DFT results

ZrCuSiAs-type AsLaOZn
functional: r²SCANh
calculated E_g (direct): 1.41 eV
calculated E_g^SOC: 1.31 eV
ρ_calc: 6.44 g/cm^3
signed distance to the hull of all other phases (positive above): -134 meV atom⁻¹
experimental value: band gap = 1.5 eV (tetragonal ZrCuSiAs-type, quoted from earlier work)

monoclinic Au2CsCuS2 [C2/m]
functional: HSE06 hybrid DFT
calculated E_g (direct): 2.91 eV
calculated E_g^SOC: 2.31 eV
ρ_calc: 5.75 g/cm^3
signed distance to the hull of all other phases (positive above): -6 meV atom⁻¹

tetragonal BCuHg2S4 [I-4]
functional: HSE06 hybrid DFT
calculated E_g (direct): 1.33 eV
ρ_calc: 6.49 g/cm^3
signed distance to the hull of all other phases (positive above): 29 meV atom⁻¹

monoclinic lithium stannate [C2/c]
functional: r²SCANh
calculated E_g (direct): 5.23 eV
ρ_calc: 5.08 g/cm^3
signed distance to the hull of all other phases (positive above): 6 meV atom⁻¹
experimental value: density = 4.98 g/cm³ (β, single crystal, X-ray density, X-ray diffraction)

LiMnAsO4 [Pnma]
functional: r²SCAN+U
calculated E_g (direct): 2.83 eV
calculated E_g^SOC: 2.70 eV

trigonal SiSe2 (silicon diselenide) [P-3m1]
functional: HSE06+D3
calculated E_g (direct): 1.91 eV
calculated E_g^SOC: 1.02 eV
ρ_calc: 5.11 g/cm^3
signed distance to the hull of all other phases (positive above): 53 meV atom⁻¹
experimental value: SiSe2 (Ibam): density = 3.65 g/cm³; SiSe2 (phase not stated): band gap = 2.4 eV

orthorhombic Gd3O6Sc [Cmc2_1]
functional: HSE06 hybrid DFT
calculated E_g (direct): 5.23 eV
calculated E_g^SOC: 5.21 eV

NiOsF6 [R-3]
functional: HSE06 hybrid DFT
calculated E_g (direct): 2.25 eV

monoclinic Ba3P4Sn2 [P2_1/c]
functional: HSE06 hybrid DFT
calculated E_g (direct): 1.43 eV

tetragonal CdAs2 (cadmium diarsenide) [I4_122]
functional: HSE06 hybrid DFT
calculated E_g (direct): 1.50 eV
calculated E_g^SOC: 0.92 eV
experimental value: band gap = 1.0 eV (approximate value, crystalline)

YCu3Te3 [R-3]
functional: HSE06 hybrid DFT
calculated E_g (direct): 1.79 eV
experimental value: YCu3Te3 (trigonal, P-3): band gap = 0.72 eV (thermal gap from conductivity)

orthorhombic AlLa3O6 [Cmc2_1]
functional: HSE06 hybrid DFT
calculated E_g (direct): 5.87 eV